1. Y2Be2SiO7 [P-421m]: r2SCAN+U, at the ground state's structure estimated depth of the Ce³⁺ 5d level below the conduction band edge 1.05 eV
2. Ti₁₁GeSi₄ [I422], neutral Ti vacancy: r2SCAN vacancy-induced change in total magnetic moment 0.00 Bohr magnetons
3. SnAs2O7 [P21/c]: evGW0 calculated band-gap energy 6.25 eV
4. CsCeZnSe₂S [Cmcm]: r2SCAN rigidity modulus 17 GPa, elastic modulus 42 GPa
5. NaAgSc₂O₄ [P3̄m1]: HSE06 calculated band-gap energy 4.21 eV
6. platinum digermanide [Pa3̄]: r2SCAN mean atomic volume 18.6 Å^3/atom [measured: PtGe2 (Pnnm): volume = 17.39 Å³/atom (diffraction)]
7. magnesium arsenide [I4̄2d]: HSE06 calculated minimum direct energy gap 1.99 eV [measured: Mg3As2 (cubic, Ia-3): band gap = 2.6 eV]
8. ThRhAsO [P4/nmm]: r2SCAN mean atomic volume 16.9 Å^3/atom
9. Ta₃Re [Fm3̄m]: PBEsol bulk modulus K 254 GPa
10. Li2Cu2Mg2PH4Br9 [P1]: r2SCAN mean atomic volume 23.7 Å^3/atom
11. BaNiIr [Imma], (011) surface: r2SCAN E_vac − EF 1.74 eV
12. CsAgHfTe₃ [P2₁/m]: r2SCAN+rVV10 rigidity modulus 13 GPa, elastic modulus 33 GPa
13. Sr5Co2N4 [P4/ncc]: r2SCAN maximum local magnetic moment 1.60 Bohr magnetons, magnetization 0.00 T, min(E_non-FM) − EFM -8 meV per magnetic atom
14. platinum manganese [Pnma]: r2SCAN maximum local magnetic moment 4.00 Bohr magnetons, magnetization 0.00 T, magnitude of the spin polarization at the Fermi level 0.00 %, min(E_non-FM) − EFM -194 meV per magnetic atom [measured: MnPt (P4/mmm): ordered moment = 4.3 μB (powder, for Mn, 295 K, neutron diffraction)]
15. AgCuMgSiS₄ (010) [Pc]: the study of adsorption in HSE06+D4 (starting from r2SCAN's structures) adsorption energy E_ads of CO calculated using HSE06 with the D4 dispersion correction -0.56 eV
16. Ba₁₆TiOsW₆O₄₀ (111̄) [P1]: r2SCAN surface energy γ 0.57 J/m2